Computed values

HSE06 run on IrTa(001) surface (space group I4₁/amd), 10.4 Å thick layer (remark: doubtful: it includes the strain energy of another functional's geometry) finished: surface energy = 3.04 J/m²
PET-OMAD-S (machine-learned potential) run on Nb₃Hf₂C₂N₃ (space group C2/m) finished: formation energy = -1.25 eV per atom
r2SCAN+rVV10 run on W₄Se₂STe₅ (space group Cm) finished: formation energy = -0.30 eV per atom
SevenNet-0+D3(BJ) (machine-learned potential) run on AgIBr₂ (space group C2/m) (remark: doubtful: it relaxed to a cell whose proportions differ from the given one's by over 8%) finished: formation energy = -0.48 eV per atom
HSE06 run on ordered Hg₀.₂₅Zn₀.₇₅Se (space group P3m1) finished: calculated widest gap near the Fermi level = 1.204 eV, calculated gap between filled and empty levels = 1.204 eV
GGA-PBEsol run on AuPd₂V(112̄0) surface (space group R3m), 5.5 Å thick layer finished: work function = 4.69 eV
r2SCAN+D3(BJ)-ATM run on ordered MoS₁.₅Te₀.₅ (space group C2/m) finished: volume = 20.2 Å³ per atom
AM05 run on ZnMg₂O₃ (space group I4/mmm), O-site H (next to 2 Mg and 4 Zn), 1 out of 15 (remark: doubtful: it includes the strain energy of another functional's geometry) finished: substitution energy = 5.80 eV
GGA-PBEsol run on SnSc₂N (space group P6₃/mmc) finished: volume = 16.5 Å³ per atom
HSE06 run on ordered Hf₀.₂₅Zr₀.₇₅S₂, two-dimensional crystal finished: electron affinity = 5.07 eV
r²SCAN run on Al₂ZnPtCa(100) surface (space group I4mm), 8.2 Å thick layer finished: work function = 3.91 eV
HISS run on ZrS₂Br₂, two-dimensional crystal finished: electron affinity = 4.27 eV
GGA-PBEsol run on SnCo₂Fe₃MnSi (space group P4̄m2) finished: density of states within about 0.4 eV of the Fermi level = 0.779 states/eV per atom, largest spin moment on one atom = 2.791 μB, energy of mixing from Mn4Co2SnSi and Fe4Co2SnSi in the P-4m2 structure = -4.519 meV/atom
HSE12s run on PbSb2O6-type manganese antimonate(112̄0) surface, 10.4 Å thick layer finished: calculated band gap = 2.20 eV; vs measured: MnSb2O6 (P321): band gap 1.78 eV (nanostructure, photoacoustic spectroscopy)
HLE16 run on Al₃InP₂Sb₂ (space group C2) finished: electron effective mass = 0.13 electron masses
TM run on antimony selenide (space group P2₁/c), two-dimensional crystal, 2-layer finished: hole mass (harmonic mean over directions) = 0.428 m_e
HSE06+D3(BJ) run on Hf₃S₂SeTe₃ (space group P31m), two-dimensional crystal, 3-layer finished: calculated smallest direct gap = 1.233 eV
r²SCAN run on Ca3Ag3AsSb2 (space group P-62m) finished: lattice constant a = 7.436 Å, lattice constant c = 4.487 Å, density = 5.891 g/cm³, mean distance to the nearest neighbour = 2.905 Å, shortest distance between two atoms = 2.869 Å
TASK run on In₅CoHo (space group P4/mmm) finished: density of states within about 0.4 eV of the Fermi level = 0.502 states/eV per atom, spin polarisation near the Fermi level = -35.84 %, largest spin moment on one atom = 3.623 μB
PET-MAD-S 1.6 (machine-learned potential) run on Zr2MoSi2 (space group P4/mbm) finished: bulk modulus = 157 GPa
r²SCAN run on Ni₂PtCo₃Mn₂ (space group Cmmm) finished: density of states within about 0.4 eV of the Fermi level = 0.699 states/eV per atom, spin polarisation near the Fermi level = -50.75 %, shear modulus (Hill average) = 68.38 GPa, Young's modulus (Hill average) = 180.5 GPa, largest spin moment on one atom = 3.695 μB, Poisson's ratio (Hill average) = 0.320
GGA-PBEsol run on AuNbHf (space group P4/nmm) (remark: without LO-TO splitting) finished: highest zone-center phonon = 228 cm⁻¹
r²SCAN run on Ti4Rh3 (space group R-3), neutral Ti vacancy (next to 8 Ti), 28-atom cell, Rh-rich finished: formation energy = -0.25 eV
GGA-PBEsol run on InAgTi(112̄0) surface (space group P6₃/mmc), 9.3 Å thick layer finished: density of states within about 0.2 eV of the Fermi level = 0.970 states/eV per atom
HSE06 run on Mn2ZnO6 (space group P-31m) finished: density of states within about 0.2 eV of the Fermi level = 0.119 states/eV per atom, spin polarisation near the Fermi level = 100 %, largest spin moment on one atom = 2.618 μB
PBEsol+DMFT run on BaMnIrAs2 (space group I-4m2), neutral Mn-on-Ir antisite, 25-atom cell (remark: not the ground state) finished: largest lasting moment of a d shell in the paramagnet = 3.372 μB, largest instantaneous moment of a d shell = 3.570 μB
GGA-PBEsol run on Fe3Ge2 (space group R-3m) (remark: without LO-TO splitting) finished: highest zone-center phonon = 343 cm⁻¹
r²SCAN run on V4Ru4Ir5 (space group I4/m), (100) surface, 9.7 Å film finished: work function = 4.54 eV
r2SCAN+rVV10 run on Al₂In₃Sc₃N₈ (space group P3m1), neutral Sc-on-Al antisite (site 1 of 2), 32 atoms per supercell, pure elements as reference finished: formation energy = -0.55 eV
PBEsol+DMFT run on CoLaAs₂ (space group P4/nmm) finished: largest lasting moment of a d shell in the paramagnet = 0.468 μB, largest instantaneous moment of a d shell = 1.484 μB
AM05 run on PbMg₄P₂As₂ (space group P4/mmm) finished: density of states within about 0.4 eV of the Fermi level = 0.497 states/eV per atom
AM05 run on chalcopyrite copper indium diselenide (space group I4̄2d), Se-site Br, 1 out of 16 (remark: doubtful: it includes the strain energy of another functional's geometry) finished: substitution energy = 0.81 eV